Relaxed structures from a DFT study of interstitial Co in ZrO2 (P21/c)

They can include metastable forms and reference structures, such as a clean host or a free molecule. Learned potentials proposed many of the starting structures, and made any amorphous part.

A periodic cell (CoO48Zr24, charge +1, atomic moments summing to 2 μB), relaxed in r2SCAN with forces of up to 0.17 eV/Å left:
73
Lattice="6.0144 -5.2253 -5.2696 6.0144 5.2253 -5.2696 3.4302 0 10.5104" pbc="T T T"
O 8.564 0.876 -7.088
Zr 10.325 -0.239 -6.908
Zr 7.366 -2.824 -6.367
Zr 7.361 2.392 -6.388
O 9.082 -1.7 -6.062
O 10.915 1.282 -5.428
O 11.425 -1.257 -5.169
O 6.284 3.951 -5.168
O 6.247 -1.274 -5.144
O 8.13 -3.506 -4.467
Co 9.469 0.314 -4.493
O 8.092 1.754 -4.404
Zr 9.877 -2.47 -4.175
Zr 6.835 0.193 -3.699
Zr 12.154 0.195 -3.736
O 8.556 -0.995 -3.4
O 5.37 -3.89 -2.776
O 10.459 1.299 -2.837
O 5.323 1.339 -2.739
O 5.871 3.849 -2.559
O 5.811 -1.353 -2.51
O 10.967 -1.366 -2.528
O 7.677 -4.357 -1.817
O 7.67 0.844 -1.813
O 2.528 0.885 -1.817
O 12.822 0.851 -1.826
Zr 9.41 -0.254 -1.499
Zr 4.241 -0.211 -1.527
Zr 14.591 -0.224 -1.541
Zr 6.507 -2.834 -1.115
Zr 6.521 2.385 -1.113
O 8.227 -1.754 -0.81
O 3.07 -1.729 -0.8
O 8.244 3.475 -0.832
O 4.928 1.276 -0.114
O 10.077 1.257 -0.144
O 10.557 -1.278 0.108
O 5.42 -1.243 0.106
O 7.239 -3.479 0.808
O 7.258 1.748 0.81
O 12.39 1.738 0.799
Zr 8.992 -2.409 1.105
Zr 3.852 -2.291 1.108
Zr 9.007 2.818 1.085
Zr 0.924 0.22 1.509
Zr 6.105 0.22 1.526
Zr 11.216 0.209 1.509
O 7.816 -0.879 1.805
O 12.954 -0.891 1.761
O 2.659 -0.839 1.821
O 7.833 4.342 1.805
O 9.641 -3.89 2.503
O 4.511 1.314 2.52
O 9.652 1.335 2.499
O 4.985 -1.361 2.742
O 10.139 -1.347 2.735
O 10.146 3.871 2.727
O 6.834 0.864 3.442
Zr 3.403 -0.213 3.745
Zr 8.557 -0.229 3.723
Zr 5.648 -2.837 4.15
Zr 5.647 2.383 4.151
O 7.365 -1.756 4.426
O 7.382 3.474 4.415
O 9.219 -3.959 5.126
O 4.059 1.267 5.145
O 9.222 1.262 5.131
O 4.555 -1.274 5.367
O 6.395 1.733 6.06
Zr 8.105 -2.406 6.346
Zr 8.132 2.815 6.32
Zr 5.21 0.218 6.777
O 6.939 -0.874 7.063

A periodic cell (CoO48Zr24, charge +1, net moment 2 μB), relaxed in HSE06 with forces of up to 0.24 eV/Å left:
73
Lattice="6.0144 -5.2253 -5.2696 6.0144 5.2253 -5.2696 3.4302 0 10.5104" pbc="T T T"
O 8.501 0.854 -7.085
Zr 10.21 -0.229 -6.768
Zr 7.309 -2.808 -6.374
Zr 7.327 2.371 -6.395
O 9.049 -1.754 -6.067
O 10.923 1.259 -5.37
O 6.251 -1.268 -5.183
O 11.389 -1.273 -5.147
O 6.249 3.962 -5.144
O 8.123 1.745 -4.49
O 8.079 -3.506 -4.436
Zr 9.845 -2.383 -4.164
Zr 9.861 2.8 -4.181
Zr 6.961 0.221 -3.786
Zr 12.077 0.21 -3.74
Zr 6.752 -5.023 -3.609
O 8.668 -0.869 -3.469
O 5.384 1.342 -2.795
O 10.504 1.341 -2.763
O 5.273 -3.854 -2.703
O 5.884 -1.373 -2.578
O 10.969 -1.352 -2.524
O 5.775 3.879 -2.489
O 7.637 -4.368 -1.804
O 2.567 0.893 -1.84
O 7.665 0.861 -1.843
O 12.82 0.863 -1.832
Zr 4.403 -0.204 -1.67
Zr 9.399 -0.22 -1.537
Zr 14.545 -0.218 -1.55
Zr 6.489 -2.829 -1.08
Zr 6.507 2.393 -1.103
O 3.087 -1.743 -0.862
O 8.225 -1.753 -0.829
O 8.217 3.488 -0.827
O 4.92 1.26 -0.145
O 10.063 1.266 -0.143
Co 2.552 -0.021 -0.016
O 5.408 -1.28 0.073
O 10.539 -1.273 0.097
O 7.238 -3.485 0.815
O 7.237 1.744 0.794
O 12.374 1.752 0.789
Zr 8.971 -2.396 1.083
Zr 8.97 2.831 1.082
Zr 6.059 0.213 1.505
Zr 11.206 0.213 1.492
O 2.573 -0.903 1.824
O 7.782 -0.87 1.79
O 12.942 -0.864 1.794
O 7.793 4.349 1.813
O 9.654 -3.886 2.51
O 4.468 1.334 2.49
O 9.634 1.345 2.479
O 4.933 -1.346 2.716
O 10.098 -1.348 2.717
O 10.123 3.884 2.734
O 6.795 0.87 3.414
Zr 3.386 -0.217 3.722
Zr 8.526 -0.217 3.697
Zr 5.617 -2.836 4.142
Zr 5.62 2.39 4.143
O 7.35 -1.747 4.411
O 7.356 3.474 4.431
O 4.05 1.261 5.13
O 9.213 1.266 5.104
O 9.176 -3.949 5.156
O 4.525 -1.266 5.363
O 6.371 1.738 6.055
Zr 8.096 -2.399 6.309
Zr 8.084 2.828 6.327
Zr 5.19 0.211 6.77
O 6.954 -0.855 7.026

A periodic cell (CoO48Zr24, net moment 1 μB), relaxed in HSE06:
73
Lattice="6.0144 -5.2253 -5.2696 6.0144 5.2253 -5.2696 3.4302 0 10.5104" pbc="T T T"
O 8.556 0.848 -7.043
Zr 10.332 -0.268 -6.845
Zr 7.37 -2.846 -6.364
Zr 7.358 2.394 -6.378
O 9.137 -1.805 -6.151
O 10.905 1.269 -5.404
O 11.606 -1.355 -5.249
O 6.264 3.964 -5.181
O 6.239 -1.272 -5.139
O 8.123 -3.485 -4.487
Co 9.444 0.376 -4.402
O 8.043 1.813 -4.383
Zr 9.903 -2.35 -4.237
Zr 12.063 0.163 -3.757
Zr 6.832 0.2 -3.693
O 8.531 -0.987 -3.406
O 5.374 -3.886 -2.761
O 10.463 1.347 -2.793
O 5.327 1.34 -2.747
O 5.868 3.855 -2.585
O 5.798 -1.351 -2.499
O 10.977 -1.345 -2.494
O 12.823 0.874 -1.853
O 7.684 -4.345 -1.834
O 2.515 0.85 -1.823
O 7.683 0.823 -1.831
Zr 14.56 -0.225 -1.569
Zr 9.404 -0.252 -1.498
Zr 4.247 -0.21 -1.521
Zr 6.503 -2.846 -1.093
Zr 6.536 2.384 -1.134
O 8.29 3.456 -0.861
O 3.075 -1.737 -0.796
O 8.215 -1.75 -0.797
O 10.101 1.242 -0.137
O 4.958 1.256 -0.128
O 5.408 -1.255 0.121
O 10.532 -1.286 0.129
O 7.235 -3.508 0.789
O 7.303 1.7 0.775
O 12.398 1.728 0.802
Zr 8.962 -2.414 1.106
Zr 3.839 -2.278 1.118
Zr 8.998 2.824 1.076
Zr 0.925 0.246 1.505
Zr 6.092 0.243 1.522
Zr 11.226 0.199 1.53
O 7.795 -0.898 1.828
O 12.956 -0.884 1.786
O 2.664 -0.809 1.811
O 7.803 4.305 1.813
O 9.649 -3.896 2.493
O 9.673 1.335 2.496
O 4.536 1.357 2.507
O 10.12 -1.354 2.749
O 10.129 3.867 2.73
O 4.974 -1.337 2.751
O 6.849 0.889 3.424
Zr 3.405 -0.199 3.731
Zr 8.551 -0.233 3.721
Zr 5.645 -2.843 4.153
Zr 5.642 2.382 4.155
O 7.354 -1.744 4.447
O 7.359 3.495 4.441
O 9.21 -3.957 5.12
O 4.069 1.264 5.138
O 9.217 1.266 5.12
O 4.554 -1.272 5.377
O 6.399 1.726 6.056
Zr 8.104 -2.406 6.35
Zr 8.128 2.836 6.321
Zr 5.218 0.212 6.779
O 6.937 -0.881 7.071

A periodic cell (CoO48Zr24, charge -1), relaxed in HSE06 with forces of up to 0.13 eV/Å left:
73
Lattice="6.0144 -5.2253 -5.2696 6.0144 5.2253 -5.2696 3.4302 0 10.5104" pbc="T T T"
O 8.533 0.893 -7.117
Zr 10.245 -0.263 -6.776
Zr 7.368 -2.868 -6.368
Zr 7.355 2.402 -6.382
O 9.168 -1.93 -6.239
O 10.869 1.272 -5.346
O 11.641 -1.375 -5.242
O 6.263 3.96 -5.169
O 6.251 -1.283 -5.147
O 8.105 -3.476 -4.481
Co 9.465 0.339 -4.408
O 8.078 1.801 -4.406
Zr 9.907 -2.308 -4.273
Zr 6.88 0.204 -3.726
Zr 12.008 0.164 -3.741
O 8.558 -0.963 -3.42
O 5.337 1.339 -2.757
O 5.365 -3.876 -2.732
O 10.529 1.427 -2.685
O 5.853 3.864 -2.571
O 5.812 -1.349 -2.502
O 10.999 -1.336 -2.47
O 7.705 0.84 -1.852
O 7.687 -4.337 -1.831
O 2.495 0.798 -1.817
O 12.845 0.875 -1.839
Zr 14.544 -0.23 -1.572
Zr 4.255 -0.22 -1.525
Zr 9.42 -0.235 -1.513
Zr 6.494 -2.847 -1.081
Zr 6.526 2.389 -1.149
O 8.296 3.454 -0.87
O 3.087 -1.749 -0.8
O 8.208 -1.74 -0.81
O 4.965 1.241 -0.14
O 10.099 1.24 -0.113
O 5.413 -1.265 0.122
O 10.524 -1.293 0.12
O 7.229 -3.509 0.785
O 7.303 1.692 0.764
O 12.411 1.73 0.788
Zr 8.949 -2.41 1.097
Zr 3.846 -2.306 1.134
Zr 8.98 2.827 1.075
Zr 0.911 0.245 1.525
Zr 6.076 0.249 1.52
Zr 11.218 0.209 1.517
O 7.789 -0.896 1.823
O 12.933 -0.886 1.782
O 2.653 -0.818 1.812
O 7.791 4.298 1.817
O 9.648 -3.894 2.49
O 9.646 1.338 2.493
O 4.537 1.38 2.502
O 10.116 -1.354 2.745
O 10.126 3.865 2.728
O 4.98 -1.297 2.752
O 6.848 0.891 3.424
Zr 3.404 -0.197 3.722
Zr 8.558 -0.227 3.716
Zr 5.651 -2.83 4.165
Zr 5.639 2.382 4.157
O 7.369 -1.733 4.442
O 7.362 3.485 4.449
O 9.199 -3.969 5.131
O 4.066 1.261 5.136
O 9.228 1.263 5.113
O 4.553 -1.273 5.38
O 6.396 1.72 6.066
Zr 8.123 2.85 6.348
Zr 8.119 -2.408 6.354
Zr 5.216 0.206 6.781
O 6.942 -0.889 7.063

A periodic cell (CoO48Zr24, charge +1), relaxed in HSE06 with forces of up to 0.13 eV/Å left:
73
Lattice="6.0144 -5.2253 -5.2696 6.0144 5.2253 -5.2696 3.4302 0 10.5104" pbc="T T T"
O 8.505 0.88 -7.075
Zr 10.207 -0.22 -6.773
Zr 7.301 -2.815 -6.368
Zr 7.312 2.385 -6.37
O 9.053 -1.764 -6.083
O 10.92 1.277 -5.378
O 6.256 -1.287 -5.175
O 11.391 -1.257 -5.156
O 6.161 3.926 -5.133
O 8.125 -3.574 -4.487
O 8.119 1.749 -4.476
Zr 9.859 -2.395 -4.187
Zr 9.867 2.806 -4.187
Zr 6.961 0.213 -3.78
Zr 6.738 -5.036 -3.657
Zr 12.078 0.213 -3.745
O 8.661 -0.899 -3.478
O 5.383 1.343 -2.785
O 10.506 1.34 -2.767
O 5.273 -3.855 -2.714
O 5.884 -1.371 -2.565
O 10.969 -1.355 -2.53
O 5.777 3.885 -2.496
O 7.677 0.859 -1.852
O 7.639 -4.366 -1.841
O 12.819 0.869 -1.834
O 2.544 0.823 -1.74
Zr 4.417 -0.186 -1.619
Zr 9.402 -0.229 -1.545
Zr 14.526 -0.23 -1.544
Zr 6.498 -2.833 -1.097
Zr 6.535 2.407 -1.119
O 8.245 3.5 -0.857
O 8.23 -1.754 -0.829
O 3.045 -1.688 -0.819
O 5.008 1.297 -0.155
O 10.067 1.265 -0.145
Co 2.555 -0.027 -0.021
O 5.424 -1.276 0.077
O 10.537 -1.271 0.1
O 7.246 -3.495 0.802
O 7.274 1.749 0.79
O 12.367 1.757 0.791
Zr 8.973 -2.398 1.081
Zr 8.98 2.833 1.082
Zr 6.08 0.226 1.5
Zr 11.2 0.222 1.502
O 2.587 -0.847 1.718
O 7.783 -0.878 1.794
O 12.932 -0.858 1.802
O 7.791 4.349 1.81
O 9.667 -3.889 2.518
O 4.479 1.337 2.479
O 9.632 1.349 2.488
O 4.918 -1.343 2.708
O 10.097 -1.347 2.722
O 10.11 3.881 2.74
O 6.796 0.869 3.42
Zr 3.387 -0.189 3.703
Zr 8.526 -0.221 3.702
Zr 5.614 -2.832 4.143
Zr 5.61 2.387 4.144
O 7.344 -1.74 4.422
O 7.321 3.467 4.435
O 9.208 1.248 5.115
O 4.038 1.253 5.124
O 9.163 -3.952 5.157
O 4.537 -1.259 5.369
O 6.34 1.733 6.087
Zr 8.085 -2.389 6.327
Zr 8.058 2.817 6.346
Zr 5.191 0.184 6.787
O 6.957 -0.848 7.054

A periodic cell (CoO48Zr24, charge +2, net moment 3 μB), relaxed in HSE06 with forces of up to 0.25 eV/Å left:
73
Lattice="6.0144 -5.2253 -5.2696 6.0144 5.2253 -5.2696 3.4302 0 10.5104" pbc="T T T"
O 8.516 0.88 -7.084
Zr 10.198 -0.232 -6.752
Zr 7.293 -2.768 -6.389
Zr 7.33 2.382 -6.399
O 9.041 -1.754 -6.055
O 10.933 1.257 -5.359
O 6.266 -1.259 -5.191
O 11.392 -1.288 -5.144
O 6.305 3.997 -5.135
O 8.159 1.753 -4.494
O 8.097 -3.56 -4.445
Zr 9.869 -2.383 -4.151
Zr 9.907 2.766 -4.161
Zr 7.002 0.23 -3.798
Zr 12.099 0.197 -3.733
Zr 6.703 -5.01 -3.574
O 8.684 -0.88 -3.466
O 5.408 1.34 -2.797
O 10.522 1.33 -2.753
O 5.267 -3.846 -2.686
O 5.918 -1.382 -2.595
O 10.99 -1.355 -2.519
O 5.777 3.883 -2.483
O 7.644 -4.374 -1.81
O 2.569 0.86 -1.775
O 7.675 0.854 -1.843
O 12.841 0.867 -1.833
Zr 4.483 -0.217 -1.708
Zr 14.561 -0.208 -1.552
Zr 9.415 -0.225 -1.53
Zr 6.514 -2.834 -1.064
Zr 6.524 2.393 -1.1
O 8.229 3.482 -0.852
O 8.241 -1.757 -0.824
O 3.088 -1.664 -0.833
O 4.877 1.226 -0.144
O 10.074 1.269 -0.14
Co 2.591 0.002 -0.003
O 5.423 -1.287 0.064
O 10.556 -1.27 0.1
O 7.255 -3.492 0.816
O 7.225 1.748 0.786
O 12.389 1.754 0.784
Zr 8.982 -2.391 1.082
Zr 8.98 2.829 1.077
Zr 6.069 0.207 1.513
Zr 11.215 0.224 1.491
O 2.602 -0.861 1.764
O 7.789 -0.868 1.793
O 12.953 -0.857 1.805
O 7.811 4.347 1.813
O 9.681 -3.873 2.513
O 4.48 1.335 2.498
O 9.64 1.354 2.479
O 4.935 -1.354 2.717
O 10.108 -1.331 2.714
O 10.135 3.89 2.733
O 6.805 0.877 3.417
Zr 3.404 -0.206 3.724
Zr 8.532 -0.198 3.694
Zr 5.633 -2.836 4.148
Zr 5.635 2.395 4.153
O 7.36 -1.734 4.414
O 7.389 3.476 4.444
O 4.069 1.259 5.135
O 9.239 1.287 5.105
O 9.193 -3.94 5.165
O 4.532 -1.261 5.365
O 6.386 1.74 6.081
Zr 8.102 -2.393 6.293
Zr 8.091 2.831 6.33
Zr 5.196 0.205 6.777
O 6.971 -0.854 7.04

A periodic cell (CoO48Zr24, charge +2, net moment 1 μB), relaxed in HSE06:
73
Lattice="6.0144 -5.2253 -5.2696 6.0144 5.2253 -5.2696 3.4302 0 10.5104" pbc="T T T"
O 8.524 0.902 -7.083
Zr 10.203 -0.225 -6.759
Zr 7.301 -2.78 -6.378
Zr 7.319 2.383 -6.388
O 9.049 -1.752 -6.061
O 10.933 1.267 -5.364
O 6.266 -1.268 -5.186
O 11.397 -1.281 -5.149
O 6.265 3.983 -5.138
O 8.124 -3.598 -4.483
O 8.151 1.751 -4.489
Zr 9.881 -2.384 -4.162
Zr 9.899 2.778 -4.172
Zr 6.997 0.224 -3.79
Zr 12.1 0.203 -3.737
Zr 6.707 -5.014 -3.597
O 8.676 -0.903 -3.467
O 5.403 1.341 -2.79
O 10.522 1.333 -2.759
O 5.273 -3.848 -2.694
O 5.913 -1.38 -2.586
O 10.989 -1.354 -2.521
O 5.783 3.883 -2.49
O 7.683 0.859 -1.853
O 7.651 -4.37 -1.828
O 12.842 0.875 -1.839
Zr 4.479 -0.213 -1.684
O 2.557 0.817 -1.711
Zr 14.552 -0.216 -1.551
Zr 9.414 -0.228 -1.535
Zr 6.519 -2.835 -1.074
Zr 6.535 2.395 -1.105
O 8.24 3.491 -0.871
O 8.242 -1.752 -0.82
O 3.061 -1.628 -0.796
O 4.918 1.241 -0.142
O 10.076 1.268 -0.143
Co 2.587 0.001 -0.005
O 5.428 -1.289 0.068
O 10.554 -1.269 0.104
O 7.262 -3.498 0.806
O 7.245 1.745 0.777
O 12.388 1.75 0.78
Zr 8.985 -2.391 1.085
Zr 8.982 2.831 1.074
Zr 6.078 0.214 1.512
Zr 11.215 0.227 1.496
O 2.614 -0.817 1.7
O 7.788 -0.876 1.8
O 12.946 -0.861 1.814
O 7.807 4.341 1.813
O 9.693 -3.88 2.516
O 4.486 1.339 2.496
O 9.641 1.353 2.482
O 4.923 -1.347 2.714
O 10.108 -1.334 2.72
O 10.129 3.885 2.734
O 6.809 0.883 3.417
Zr 3.404 -0.187 3.719
Zr 8.53 -0.204 3.697
Zr 5.63 -2.835 4.145
Zr 5.633 2.393 4.156
O 7.353 -1.728 4.424
O 7.369 3.479 4.453
O 4.07 1.258 5.133
O 9.233 1.28 5.11
O 9.188 -3.938 5.162
O 4.531 -1.259 5.367
O 6.375 1.732 6.101
Zr 8.097 -2.392 6.304
Zr 8.08 2.829 6.335
Zr 5.196 0.186 6.781
O 6.964 -0.857 7.058

A periodic cell (CoO48Zr24, charge +4, net moment 3 μB), relaxed in DD-RSH-CAM with forces of up to 0.15 eV/Å left:
73
Lattice="6.0144 -5.2253 -5.2696 6.0144 5.2253 -5.2696 3.4302 0 10.5104" pbc="T T T"
O 8.52 0.92 -7.092
Zr 10.158 -0.242 -6.744
O 9.012 -1.76 -6.026
O 10.958 1.247 -5.356
O 6.242 -1.249 -5.194
O 11.376 -1.31 -5.138
O 6.308 4.044 -5.146
O 8.113 -3.66 -4.486
O 8.188 1.761 -4.523
Zr 9.962 2.693 -4.178
Zr 9.906 -2.375 -4.137
Zr 7.042 0.241 -3.807
Zr 12.131 0.18 -3.73
Zr 6.586 -4.985 -3.557
O 8.681 -0.919 -3.458
O 5.421 1.33 -2.791
O 10.557 1.309 -2.763
O 5.23 -3.832 -2.67
O 5.957 -1.396 -2.612
O 10.987 -1.363 -2.508
O 5.764 3.894 -2.489
O 7.66 -4.375 -1.896
O 7.696 0.87 -1.882
O 12.879 0.909 -1.872
Zr 4.601 -0.244 -1.726
Zr 14.551 -0.206 -1.554
O 2.527 0.771 -1.572
Zr 9.414 -0.233 -1.527
Zr 6.558 -2.855 -1.059
Zr 6.552 2.399 -1.109
O 8.223 3.515 -0.892
O 8.242 -1.74 -0.792
O 3.074 -1.562 -0.791
O 10.085 1.271 -0.157
O 4.868 1.176 -0.131
Co 2.593 0.004 -0.004
O 5.442 -1.329 0.054
O 10.544 -1.273 0.118
O 7.235 1.722 0.736
O 7.307 -3.554 0.765
O 12.389 1.737 0.752
Zr 8.982 -2.384 1.094
Zr 8.968 2.815 1.064
Zr 6.078 0.204 1.516
Zr 11.216 0.232 1.488
O 2.644 -0.771 1.561
O 7.751 -0.91 1.832
O 12.932 -0.872 1.844
O 7.804 4.304 1.843
O 9.76 -3.874 2.521
O 4.486 1.333 2.499
O 9.643 1.362 2.469
O 4.855 -1.352 2.709
O 10.073 -1.31 2.724
O 10.129 3.892 2.733
O 6.811 0.92 3.387
Zr 3.421 -0.158 3.75
Zr 8.499 -0.182 3.691
Zr 5.633 -2.843 4.137
Zr 10.669 -2.694 4.139
Zr 10.724 2.376 4.099
Zr 5.646 2.409 4.166
O 7.308 -1.673 4.465
O 7.377 3.502 4.494
O 4.094 1.255 5.126
O 9.254 1.308 5.099
O 9.176 -3.899 5.175
O 4.506 -1.257 5.374
O 6.392 1.707 6.121
Zr 8.058 -2.373 6.288
Zr 8.063 2.826 6.339
Zr 5.18 0.157 6.751
O 6.955 -0.853 7.127

A periodic cell (CoO48Zr24, charge +3, net moment 2 μB), relaxed in DD-RSH-CAM:
73
Lattice="6.0144 -5.2253 -5.2696 6.0144 5.2253 -5.2696 3.4302 0 10.5104" pbc="T T T"
O 8.532 0.927 -7.105
Zr 10.175 -0.231 -6.747
Zr 7.31 2.377 -6.399
O 9.017 -1.735 -6.024
O 10.948 1.265 -5.362
O 6.25 -1.267 -5.188
O 11.377 -1.293 -5.134
O 6.262 4.005 -5.126
O 8.124 -3.648 -4.503
O 8.183 1.737 -4.524
Zr 9.93 2.735 -4.168
Zr 9.89 -2.377 -4.149
Zr 7.026 0.231 -3.804
Zr 12.119 0.194 -3.733
Zr 6.642 -5.005 -3.565
O 8.67 -0.924 -3.446
O 5.417 1.332 -2.803
O 10.548 1.317 -2.763
O 5.257 -3.842 -2.685
O 5.93 -1.386 -2.598
O 10.978 -1.36 -2.508
O 5.768 3.892 -2.477
O 7.658 -4.361 -1.868
O 7.698 0.879 -1.884
O 12.869 0.902 -1.867
Zr 4.545 -0.225 -1.719
O 2.555 0.799 -1.644
Zr 9.412 -0.232 -1.529
Zr 14.545 -0.215 -1.547
Zr 6.539 -2.845 -1.062
Zr 6.547 2.394 -1.106
O 8.227 3.516 -0.87
O 8.229 -1.731 -0.792
O 3.061 -1.572 -0.774
O 4.914 1.214 -0.152
O 10.089 1.271 -0.155
Co 2.594 0.005 -0.003
O 5.425 -1.306 0.066
O 10.539 -1.272 0.116
O 7.253 1.722 0.744
O 12.402 1.726 0.75
O 7.29 -3.536 0.776
Zr 8.981 -2.386 1.089
Zr 8.976 2.825 1.069
Zr 6.083 0.212 1.51
Zr 11.217 0.231 1.49
O 2.618 -0.795 1.634
O 7.761 -0.903 1.827
O 12.928 -0.883 1.846
O 7.799 4.31 1.842
O 9.734 -3.873 2.512
O 4.493 1.333 2.484
O 9.652 1.36 2.469
O 4.881 -1.353 2.718
O 10.082 -1.318 2.724
O 10.121 3.892 2.748
O 6.817 0.913 3.388
Zr 3.408 -0.173 3.725
Zr 8.511 -0.195 3.693
Zr 5.635 -2.842 4.141
Zr 10.703 -2.736 4.128
Zr 5.636 2.396 4.161
O 7.325 -1.691 4.454
O 7.357 3.501 4.486
O 4.083 1.255 5.12
O 9.254 1.29 5.094
O 9.194 -3.922 5.164
O 4.515 -1.258 5.382
O 6.389 1.705 6.098
Zr 8.077 -2.383 6.291
Zr 8.068 2.832 6.338
Zr 5.192 0.173 6.774
O 6.956 -0.87 7.099

A periodic cell (CoO48Zr24, net moment 1 μB), relaxed in DD-RSH-CAM with forces of up to 0.15 eV/Å left:
73
Lattice="6.0144 -5.2253 -5.2696 6.0144 5.2253 -5.2696 3.4302 0 10.5104" pbc="T T T"
O 8.575 0.876 -7.074
Zr 10.335 -0.262 -6.86
Zr 7.376 -2.842 -6.367
Zr 7.363 2.388 -6.375
O 9.115 -1.758 -6.114
O 10.938 1.288 -5.438
O 11.597 -1.359 -5.246
O 6.247 3.96 -5.172
O 6.219 -1.273 -5.12
O 8.133 -3.508 -4.513
Co 9.46 0.34 -4.422
O 8.064 1.779 -4.415
Zr 9.896 -2.359 -4.228
Zr 12.079 0.167 -3.758
Zr 6.827 0.2 -3.684
O 8.506 -0.998 -3.367
O 5.395 -3.888 -2.785
O 5.336 1.336 -2.753
O 10.475 1.34 -2.814
O 5.853 3.86 -2.579
O 5.779 -1.344 -2.488
O 10.956 -1.344 -2.48
O 7.705 -4.317 -1.866
O 2.535 0.885 -1.851
O 7.695 0.853 -1.852
O 12.842 0.896 -1.878
Zr 14.558 -0.228 -1.565
Zr 9.392 -0.252 -1.492
Zr 4.238 -0.212 -1.517
Zr 6.511 -2.847 -1.099
Zr 6.532 2.387 -1.131
O 3.054 -1.705 -0.766
O 8.196 -1.72 -0.762
O 8.268 3.484 -0.827
O 10.115 1.244 -0.151
O 4.972 1.256 -0.135
O 5.389 -1.253 0.136
O 10.515 -1.287 0.143
O 7.259 -3.532 0.759
O 7.316 1.679 0.753
O 12.415 1.7 0.772
Zr 8.958 -2.413 1.112
Zr 3.837 -2.277 1.119
Zr 8.995 2.824 1.08
Zr 0.933 0.244 1.496
Zr 6.101 0.241 1.522
Zr 11.229 0.201 1.529
O 12.941 -0.911 1.807
O 2.649 -0.839 1.836
O 7.789 4.278 1.843
O 7.779 -0.924 1.86
O 9.665 -3.9 2.481
O 4.556 1.349 2.5
O 9.689 1.335 2.486
O 10.116 3.869 2.745
O 4.955 -1.34 2.762
O 10.104 -1.349 2.764
O 6.869 0.916 3.397
Zr 3.4 -0.205 3.736
Zr 8.544 -0.235 3.728
Zr 5.648 -2.85 4.147
Zr 5.647 2.38 4.153
O 7.334 -1.72 4.472
O 7.342 3.52 4.466
O 9.227 -3.954 5.104
O 4.084 1.265 5.125
O 9.231 1.265 5.112
O 4.539 -1.276 5.391
O 6.416 1.7 6.027
Zr 8.094 -2.405 6.349
Zr 8.124 2.834 6.319
Zr 5.223 0.214 6.776
O 6.916 -0.91 7.1

A periodic cell (CoO48Zr24, charge +1), relaxed in DD-RSH-CAM with forces of up to 0.20 eV/Å left:
73
Lattice="6.0144 -5.2253 -5.2696 6.0144 5.2253 -5.2696 3.4302 0 10.5104" pbc="T T T"
O 8.522 0.897 -7.108
Zr 10.207 -0.221 -6.773
Zr 7.3 -2.811 -6.367
Zr 7.325 2.378 -6.379
O 9.033 -1.729 -6.055
O 10.935 1.28 -5.388
O 6.238 -1.288 -5.166
O 11.371 -1.26 -5.14
O 6.152 3.928 -5.118
O 8.124 -3.551 -4.488
O 8.138 1.719 -4.502
Zr 9.846 -2.386 -4.176
Zr 9.869 2.802 -4.187
Zr 6.965 0.214 -3.781
Zr 6.742 -5.025 -3.658
Zr 12.088 0.214 -3.747
O 8.647 -0.912 -3.445
O 5.386 1.334 -2.797
O 10.526 1.337 -2.782
O 5.283 -3.861 -2.727
O 5.873 -1.368 -2.556
O 10.952 -1.352 -2.514
O 5.773 3.888 -2.488
O 7.656 -4.346 -1.865
O 7.696 0.894 -1.882
O 12.843 0.898 -1.865
O 2.542 0.835 -1.748
Zr 4.416 -0.2 -1.623
Zr 9.396 -0.23 -1.542
Zr 14.525 -0.235 -1.543
Zr 6.501 -2.84 -1.102
Zr 6.533 2.399 -1.116
O 3.036 -1.69 -0.806
O 8.206 -1.722 -0.799
O 8.222 3.526 -0.832
O 5.01 1.292 -0.169
O 10.086 1.267 -0.16
Co 2.57 -0.008 -0.013
O 5.405 -1.28 0.084
O 10.516 -1.275 0.116
O 7.262 -3.523 0.77
O 7.293 1.717 0.76
O 12.393 1.72 0.76
Zr 8.963 -2.397 1.084
Zr 8.977 2.838 1.082
Zr 6.078 0.229 1.497
Zr 11.207 0.222 1.497
O 2.598 -0.848 1.727
O 7.758 -0.906 1.823
O 12.91 -0.898 1.835
O 7.772 4.317 1.84
O 9.685 -3.884 2.501
O 4.496 1.337 2.468
O 9.651 1.345 2.471
O 4.901 -1.347 2.727
O 10.076 -1.343 2.737
O 10.093 3.881 2.756
O 6.814 0.901 3.386
Zr 3.383 -0.192 3.708
Zr 8.514 -0.221 3.703
Zr 5.625 -2.836 4.143
Zr 5.614 2.384 4.145
O 7.327 -1.71 4.454
O 7.299 3.501 4.465
O 9.183 -3.953 5.142
O 4.054 1.26 5.109
O 9.229 1.251 5.098
O 4.522 -1.267 5.384
O 6.364 1.699 6.06
Zr 8.085 -2.393 6.327
Zr 8.056 2.821 6.339
Zr 5.191 0.186 6.787
O 6.938 -0.879 7.082
